DFT results

Within r2SCAN+D3(BJ)+SOC, Al3Hg2 (space group P-3m1) is found to have a volume per atom of 20.2 A^3/atom. Within r²SCAN, CrRbSe4Sn (space group P1) is found to have a volume per atom of 29.6 A^3/atom. BaNiO2 (space group Cmcm) (under biaxial strain of +2.4% in the (100) plane) was studied in rigid-ion Morse (force field) (remark: doubtful: it relaxed to a cell whose proportions differ from the given one's by over 8%), where its volume per atom equals 17.9 A^3/atom. In experiments on unstrained BaNiO2 (Cmcm), the volume is 15.66 Å³/atom (diffraction). O6Se2Zr (space group P-3m1) (under biaxial strain of -3% in the (0001) plane) was studied in r2SCAN+D3(BJ), where its volume per atom equals 15.5 A^3/atom. Al5Cu4Rh (space group C2/m) (under biaxial strain of +4.5% in the (010) plane) was studied in HSE, where its volume per atom equals 14.9 A^3/atom. Within SOGGA, Sc2Ni2Zn (space group Immm) (at 2 GPa) is found to have a volume per atom of 15.0 A^3/atom. Within GGA-PBEsol, hexagonal diamond Si is found to have a volume per atom of 20.1 A^3/atom. When Si (Fd-3m) is measured, the volume is 20.02 Å³/atom (298 K, diffraction). Co2FeMnNi (space group Fmm2) (under biaxial strain of -2.4% in the (001) plane) was studied in SevenNet-0 (machine-learned potential) (remark: doubtful: it relaxed to a cell whose proportions differ from the given one's by over 8%), where its volume per atom equals 10.5 A^3/atom. Within PET-OMat-S+D3(BJ) (machine-learned potential), C8H12S4 (space group P-1) is found to have a volume per atom of 10.6 A^3/atom. CaMgO6TaY (space group F-43m) was studied in SevenNet-l3i5 (machine-learned potential), where its volume per atom equals 12.3 A^3/atom. Within GGA-PBEsol, CMo2P2Sr2 (space group C2/m) (under biaxial strain of +1% in the (100) plane) is found to have a volume per atom of 19.7 A^3/atom. PtTaF6 (space group C2/m) was studied in r2SCAN+rVV10, where its volume per atom equals 14.4 A^3/atom. Within GGA-PBEsol, Al3Co2Fe7 (space group Immm) (Immm-ordered, unlike-pair fraction 33%) is found to have a volume per atom of 11.2 A^3/atom. PdCo2Ge2 (space group P4/mbm) was studied in MACE-MPA-0 (machine-learned potential), where its volume per atom equals 12.8 A^3/atom. AlIn5P6 (space group Pm) was studied in GGA-PBEsol, where its volume per atom equals 24.5 A^3/atom. Within PET-OMat-S (machine-learned potential), InN4Sc2Y (space group Cm) is found to have a volume per atom of 12.7 A^3/atom. Within r²SCAN, TiCr5Ge2 (space group P-4m2) (at 12 GPa) is found to have a volume per atom of 11.7 A^3/atom. Within MACE-MPA-0 (machine-learned potential), BaPdZn3 (space group Pm-3m) (under an applied pressure of 4 GPa) is found to have a volume per atom of 22.9 A^3/atom. Cd2Pb2S3Te (space group R3m) was studied in GGA-PBEsol, where its volume per atom equals 30.8 A^3/atom. Within GGA-PBEsol, CS2Sc4Se (space group P-1) (under biaxial strain of +2.4% in the (001) plane) is found to have a volume per atom of 17.1 A^3/atom. Cu2GaInS4 (space group I-42m) (under an applied pressure of 6 GPa) was studied in PET-OMAD-S (machine-learned potential), where its volume per atom equals 18.2 A^3/atom. CoInNiSb (space group Pmma) (under biaxial strain of -1.5% in the (100) plane) was studied in GGA-PBEsol, where its volume per atom equals 16.6 A^3/atom. Within MACE-MPA-0 (machine-learned potential), Zr6IrSb2 (space group P-62m) (+2.4% biaxial strain in the (0001) plane) is found to have a volume per atom of 22.1 A^3/atom. Within r²SCAN, Hf5Ge3 (space group P63/mcm) is found to have a volume per atom of 18.9 A^3/atom.